Simulation summary

Pt3SSe3Te2 in P3m1; rVV10; average volume per atom: 23.0 Å³/atom
Sc6NiRu2Ir3 in No. 12; vdW-DF3-opt2; DOS near E_F (about ±0.4 eV): 0.361 states/eV per atom
MgScCu in No. 107; r2SCAN meta-GGA; DOS near E_F (about ±0.2 eV): 0.617 states/eV per atom; average electron speed at the Fermi level: 5.441 10⁵ m/s; intraband plasma frequency ω_p (isotropic average): 5.426 eV; ω_p (basal plane): 5.408 eV; intraband plasma frequency ω_p (E ∥ c): 5.461 eV; ρ × λ (directional average): 10.03 10⁻¹⁶ Ω m²
InGeCrF6 in No. 143, +1.5% uniaxial strain along [11-20], other dimensions held; HSE06 hybrid DFT; magnetic moment per atom: 0.33 μ_B/atom
Tl2MgGeS4 in No. 121; DFT (PBEsol); incompressibility: 34 GPa
CuTaO3 in R-3; DFT (PBEsol); orientationally averaged effective hole mass (harmonic average): 3.814 m_0
α-Bi2Te3, -3.6% uniaxial strain along [1-100], other dimensions held; r2SCAN+D3(BJ) (remark: without LO-TO splitting); highest phonon wavenumber at q = 0 (without LO–TO splitting): 152 cm⁻¹ [experimental value: unstrained Bi2Te3 (tetradymite, R-3m): highest zone-centre phonon = 134 cm⁻¹ (Raman spectroscopy)]
ScGa4AlP6 in P3m1; DFT (PBEsol); orientationally averaged effective hole mass (harmonic average): 0.332 m_0
CoPt2Al4 in R-3m, +2.4% biaxial strain in the (0001) plane; r2SCAN meta-GGA; DOS near E_F (about ±0.2 eV): 0.165 states/eV per atom; E_strain: 17.08 meV per atom; average in-plane stress (σ_xx + σ_yy)/2 (tensile > 0): 7.632 GPa
MnPt3Ga2 in No. 164; HSE12 (remark: not the ground state); average volume per atom: 15.1 Å³/atom
HfAu in No. 123; LDA (VWN); computed band gap: 0.00 eV
CdAg in No. 141; r2SCAN meta-GGA; DOS near E_F (about ±0.2 eV): 0.264 states/eV per atom; intraband plasma frequency ω_p (isotropic average): 8.875 eV; ω_p (basal plane): 9.119 eV; intraband plasma frequency ω_p (E ∥ c): 8.365 eV; ρ × λ (directional average): 9.437 10⁻¹⁶ Ω m²; basal-plane ρλ: 9.164 10⁻¹⁶ Ω m²
Zn2OS in No. 122, -3.6% biaxial strain in the (100) plane, other dimensions held; BEEF-vdW; computed minimum direct band gap: 1.438 eV
MgPtZnIn in No. 216; r2SCAN meta-GGA; DOS near E_F (about ±0.2 eV): 0.274 states/eV per atom; average electron speed at the Fermi level: 11.68 10⁵ m/s; intraband plasma frequency ω_p (isotropic average): 7.557 eV; ρ × λ (directional average): 10.17 10⁻¹⁶ Ω m²
SrCaCd4Se6 in No. 5; r2SCAN meta-GGA (remark: doubtful: the cell and its end members may not have kept one structure); ΔE_mix vs. C2/m SrCa5Se6 and C2/m SrCd5Se6: 13.74 meV per atom
YSeCl in No. 216; HSE06 hybrid DFT; average volume per atom: 25.5 Å³/atom
Sc5Nb2O12 in No. 12, -1.5% biaxial strain in the (100) plane; r2SCAN meta-GGA; average volume per atom: 11.4 Å³/atom
CsRbLiSb in No. 11; SevenNet-0+D3(BJ) (machine-learned potential) (remark: doubtful: it relaxed to a cell whose proportions differ from the given one's by over 8%); lowest ω_opt(Γ) (< 0 if imaginary): 34.79 cm⁻¹
AuInSe2 in No. 166; PET-OMAD-S (machine-learned potential); C11: 54.31 GPa; C12: 29.63 GPa; C13: 43.25 GPa; C33: 200.3 GPa; C44: 2.73 GPa
Au2AgSn in No. 123; DFT (PBEsol); average volume per atom: 18.7 Å³/atom
BaCaIn2Al2Te8 in P422, -3% biaxial strain in the (001) plane, other dimensions held; OFR2; E_strain: 13.44 meV per atom; average in-plane stress (σ_xx + σ_yy)/2 (tensile > 0): -2.086 GPa
Ru2CuAl3 in No. 123; rSCAN; DOS near E_F (about ±0.2 eV): 0.312 states/eV per atom
CaCdCu4O6 in Pmm2, +1.5% biaxial strain in the (100) plane; DFT (PBEsol); DOS near E_F (about ±0.4 eV): 0.292 states/eV per atom; E_strain: 1.655 meV per atom; average in-plane stress (σ_xx + σ_yy)/2 (tensile > 0): 1.511 GPa
Ag2Al2Se3Te in C2, -3% biaxial strain in the (001) plane; MN15; computed band gap: 3.61 eV